Simulation summary

formula	symmetry	functional	result	measured
CaCuP	P63/mmc	GGA-PBEsol	unit-cell edge length a 3.979 angstrom; c lattice constant 7.791 angstrom; mass density 4.185 g/cm^3; average nearest-neighbor distance 2.535 angstrom; smallest interatomic separation 2.297 angstrom	a = 4.06, c = 7.811 Å (powder XRD)
NbSnS2Se2	Pm	PBE+D3(BJ)	unit-cell edge length a 5.793 angstrom; cell length b 3.594 angstrom; c lattice constant 6.636 angstrom; mass density 5.213 g/cm^3; average nearest-neighbor distance 2.530 angstrom; ∠(a, c) of the conventional cell 91.20 deg	-
CoNiSi4	R-3m	GGA-PBEsol	unit-cell edge length a 3.777 angstrom; c lattice constant 18.55 angstrom	-
TaWN2 (tantalum tungsten nitride)	P3m1, no. 156	GGA-PBEsol	unit-cell edge length a 3.029 angstrom; c lattice constant 6.154 angstrom; mass density 13.34 g/cm^3; average nearest-neighbor distance 1.961 angstrom; smallest interatomic separation 1.941 angstrom	-